Calculated properties

With PBE+U, we obtain for Eu$_{2}$Al$_{2}$GeS$_{7}$ [P$\bar{4}$2$_{1}$m, #113] a formation enthalpy of -1.57 eV per atom.
Calculations on PdNiSn$_{2}$ [P$\bar{3}$m1, #164] with PBE yield a formation enthalpy of -0.37 eV per atom.
With PET-MAD-S 1.6 (machine-learned potential), we obtain for Al1 Ga1 Si6 Zr10 [P3̄1m] a formation enthalpy of -0.79 eV per atom.
With PBEsol, we obtain for SnWO$_{5}$ [Amm2, #38] a formation enthalpy of -1.83 eV per atom.
Calculations on MoReTe$_{4}$ [P$\bar{6}$m2, #187] with PBE (remark: doubtful: it includes the strain energy of another functional's geometry) yield a formation enthalpy of -0.04 eV per atom.
Measurements on Si3N4 (Fd-3m) find a formation enthalpy of -776 kJ/mol (powder, oxide melt drop solution calorimetry). With r2SCAN+D4, we obtain for γ-trisilicon tetranitride [Fd$\bar{3}$m, #227] (remark: doubtful: it includes the strain energy of another functional's geometry) a formation enthalpy of -1.25 eV per atom.
Calculations on PtNi$_{3}$HfSi [P3m1, #156] with PBEsol yield a formation enthalpy of -0.48 eV per atom.
With LDA, we obtain for TaAsO [P2$_{1}$/c, #14] (remark: doubtful: it includes the strain energy of another functional's geometry) a formation enthalpy of -1.46 eV per atom.
With PBEsol, we obtain for HfSnS4 [R-3m] a formation enthalpy of -0.71 eV per atom.
With LAK, we obtain for LaNbO4 [P-4m2] a formation enthalpy of -3.10 eV per atom.
When CuAsS (Pnma) is measured, the formation enthalpy is -64.11 kJ/mol (298 K, EMF with Cu+ solid electrolyte). With PBE, we obtain for lautite (CuAsS) (remark: doubtful: it includes the strain energy of another functional's geometry) a formation enthalpy of -0.17 eV per atom.
With SevenNet-l3i5 (machine-learned potential), we obtain for MnCd4S5 [P3m1] a formation enthalpy of -0.63 eV per atom.
Calculations on W$_{4}$Ag [I4/m, #87] with PET-OMAD-S (machine-learned potential) yield a formation enthalpy of 0.42 eV per atom.
With LDA, we obtain for GeSiO$_{4}$ [P$\bar{4}$2$_{1}$m, #113] a formation enthalpy of -2.53 eV per atom.
With PBE+U, we obtain for Cr$_{3}$NiP$_{4}$O$_{16}$ [Pm, #6] a formation enthalpy of -2.42 eV per atom.
Calculations on RhCo$_{2}$ [P$\bar{3}$m1, #164] with PET-OMat-S (machine-learned potential) yield a formation enthalpy of 0.07 eV per atom.